Calculated properties

[PBEsol] TaNi2P2, (11-20) surface slab, thickness t ≈ 15 Å (ordered-cell indices): unit cell dimension a = 5.722 angstrom, length of lattice vector b = 6.327 angstrom, mean nearest-neighbour distance = 2.229 angstrom, separation of the outermost nuclei along the surface normal = 13.06 angstrom
[r2SCAN+rVV10] hexagonal GeSb4Te7 in P-3m1: unit cell dimension a = 4.269 angstrom, length of lattice vector c = 24.15 angstrom [experiment: a = 4.24, c = 23.8 Å (hexagonal layered 12-layer stack, powder X-ray diffraction)]
[r2SCAN] lead tetroxide in #55, Mn_{Pb} defect (site 2 of 2), 1 out of 12: unit cell dimension a = 7.016 angstrom, length of lattice vector b = 9.895 angstrom, length of lattice vector c = 3.493 angstrom, average distance from the dopant site to its 6 nearest neighbors = 2.304 angstrom, relative variation of the volume per atom = 1.576 %
[r2SCAN] LaCu2Zn4 in #139, Ca_{La} defect, 1 out of 4: unit cell dimension a = 6.612 angstrom, length of lattice vector c = 5.095 angstrom, average distance from the dopant site to its 12 nearest neighbors = 2.987 angstrom, relative variation of the volume per atom = -1.398 %
[r2SCAN] Rb3K2CuSb2 in R-3m, Ca substituting for Rb (next to 3 Cu, 4 K, 4 Rb and 3 Sb), 1 in 12: unit cell dimension a = 6.018 angstrom, length of lattice vector c = 28.75 angstrom, average distance from the dopant site to its 14 nearest neighbors = 3.778 angstrom, relative variation of the volume per atom = -0.471 %
[PBEsol] NaCu4S4 in P-3m1: unit cell dimension a = 3.774 angstrom, length of lattice vector c = 12.02 angstrom [experiment: a = 3.83, c = 12.07 Å]
[r2SCAN] In3AlAs4 in Cm: unit cell dimension a = 7.345 angstrom, length of lattice vector b = 4.241 angstrom, length of lattice vector c = 27.86 angstrom
[r2SCAN] InGa2PSb2 in P3m1, Zn substituting for Ga (site 1 of 4), 1 in 12: unit cell dimension a = 4.237 angstrom, length of lattice vector c = 21.40 angstrom, average distance from the dopant site to its 4 nearest neighbors = 2.528 angstrom, relative variation of the volume per atom = -0.694 %
[r2SCAN] PdPtGe in #186: unit cell dimension a = 4.092 angstrom, length of lattice vector c = 6.611 angstrom
[r2SCAN] HfSTe, atomically thin sheet: unit cell dimension a = 3.831 angstrom, length of lattice vector b = 6.582 angstrom, separation of the outermost nuclei along the surface normal = 3.627 angstrom
[r2SCAN] chalcopyrite copper aluminum sulfide, Te_{Al} defect, 1 out of 8: unit cell dimension a = 5.321 angstrom, length of lattice vector c = 10.66 angstrom, average distance from the dopant site to its 4 nearest neighbors = 2.689 angstrom, relative variation of the volume per atom = 3.013 %
[r2SCAN] TiTaWAl in #99: unit cell dimension a = 3.281 angstrom, length of lattice vector c = 6.102 angstrom, density = 11.12 g/cc, mean nearest-neighbour distance = 2.758 angstrom, minimum interatomic distance = 2.744 angstrom
[r2SCAN] Ag2ZnSnTe4 in I-42m, Cd substituting for Zn, 1 in 4: unit cell dimension a = 6.323 angstrom, length of lattice vector c = 13.05 angstrom, average distance from the dopant site to its 4 nearest neighbors = 2.840 angstrom, relative variation of the volume per atom = 1.352 %
[HSE06] Ba2LaTaO6 in #12, Mn_{Ta} defect, 1 out of 4: unit cell dimension a = 10.45 angstrom, length of lattice vector b = 6.042 angstrom, length of lattice vector c = 6.125 angstrom, average distance from the dopant site to its 6 nearest neighbors = 1.914 angstrom, relative variation of the volume per atom = -1.477 %
[PBEsol] GaAlAs2 in P1, Te substituting for As (site 1 of 6), 1 in 12: unit cell dimension a = 4.065 angstrom, length of lattice vector b = 7.011 angstrom, length of lattice vector c = 10.70 angstrom, average distance from the dopant site to its 4 nearest neighbors = 2.697 angstrom, relative variation of the volume per atom = 3.043 %
[HSE06] wurtzite-derived Mg2PN3, Re_{Mg} defect, 1 out of 16: unit cell dimension a = 9.734 angstrom, length of lattice vector b = 5.680 angstrom, length of lattice vector c = 4.679 angstrom, average distance from the dopant site to its 4 nearest neighbors = 2.180 angstrom, relative variation of the volume per atom = 0.320 %
[HSE06] BeCdSe2 in I-42d: unit cell dimension a = 5.723 angstrom, length of lattice vector c = 10.81 angstrom, density = 5.242 g/cc, mean nearest-neighbour distance = 2.349 angstrom, minimum interatomic distance = 2.249 angstrom
[r2SCAN] Ag3AsO4 in P-43n, Sc substituting for As, 1 in 4: unit cell dimension a = 6.114 angstrom, average distance from the dopant site to its 4 nearest neighbors = 1.986 angstrom, relative variation of the volume per atom = -1.248 %
[HSE06] MgS in Cmc21: unit cell dimension a = 4.026 angstrom, length of lattice vector b = 6.977 angstrom, length of lattice vector c = 6.447 angstrom, density = 2.067 g/cc, mean nearest-neighbour distance = 2.448 angstrom, average bond length from S to its 4 closest atoms = 2.450 angstrom [experiment: MgS (cubic, Fm-3m): density = 2.68 g/cm³ (298 K)]
[r2SCAN] Zr2V3Ru in #194, Hf_{Zr} defect, 1 out of 12: unit cell dimension a = 5.276 angstrom, length of lattice vector c = 8.185 angstrom, average distance from the dopant site to its 16 nearest neighbors = 3.067 angstrom, relative variation of the volume per atom = -0.179 %
[r2SCAN] GeSi3C in #160: unit cell dimension a = 3.588 angstrom, length of lattice vector c = 44.87 angstrom
[HSE06] Sc13Ag13SO25 in R3: unit cell dimension a = 11.66 angstrom, length of lattice vector c = 18.73 angstrom
[r2SCAN] PtCuZn3Sn2 in #194, Pb_{Sn} defect, 1 out of 12: unit cell dimension a = 4.309 angstrom, length of lattice vector c = 15.43 angstrom, average distance from the dopant site to its 7 nearest neighbors = 2.865 angstrom, relative variation of the volume per atom = 0.705 %
[r2SCAN] chalcopyrite cadmium tin arsenide, Al_{Cd} defect, 1 out of 8 (remark: doubtful: the k-mesh, or the interpolation on it, may be too coarse): unit cell dimension a = 6.167 angstrom, length of lattice vector c = 11.88 angstrom, relative variation of the volume per atom = -0.815 %
[r2SCAN] Pb5SnS3Se3 in #156: unit cell dimension a = 4.276 angstrom, length of lattice vector c = 20.98 angstrom
[r2SCAN+rVV10] PdSiS2Se in C2/m, Bi substituting for Se, 1 in 6: unit cell dimension a = 14.28 angstrom, length of lattice vector b = 3.395 angstrom, length of lattice vector c = 9.496 angstrom, average distance from the dopant site to its 3 nearest neighbors = 2.679 angstrom, relative variation of the volume per atom = 1.714 %
[PBEsol] B2 MnPd, Sb_{Mn} defect, 1 out of 16: unit cell dimension a = 3.068 angstrom, average distance from the dopant site to its 8 nearest neighbors = 2.690 angstrom, relative variation of the volume per atom = 1.786 %
[r2SCAN] Nb2B3 in #63: unit cell dimension a = 3.309 angstrom, length of lattice vector b = 19.49 angstrom, length of lattice vector c = 3.128 angstrom, density = 7.187 g/cc, mean nearest-neighbour distance = 2.050 angstrom, minimum interatomic distance = 1.801 angstrom
[r2SCAN] ZnTe in Pmmn: unit cell dimension a = 4.311 angstrom, length of lattice vector b = 13.37 angstrom, length of lattice vector c = 6.430 angstrom, density = 5.187 g/cc, mean nearest-neighbour distance = 2.626 angstrom, minimum interatomic distance = 2.615 angstrom [experiment: ZnTe (zincblende, F-43m): density = 5.6 g/cm³ (300 K)]
[r2SCAN] V2MoIr in Fm-3m, Pt substituting for Ir, 1 in 8: unit cell dimension a = 6.063 angstrom, average distance from the dopant site to its 8 nearest neighbors = 2.673 angstrom, relative variation of the volume per atom = 0.258 %
[r2SCAN] stannite copper cadmium tin selenide, Mn_{Cu} defect, 1 out of 10: unit cell dimension a = 5.879 angstrom, length of lattice vector c = 11.55 angstrom, average distance from the dopant site to its 4 nearest neighbors = 2.535 angstrom, relative variation of the volume per atom = 1.607 %
[r2SCAN] thallium aluminum molybdate in #164: unit cell dimension a = 5.566 angstrom, length of lattice vector c = 7.362 angstrom, density = 4.634 g/cc, mean nearest-neighbour distance = 1.869 angstrom, minimum interatomic distance = 1.724 angstrom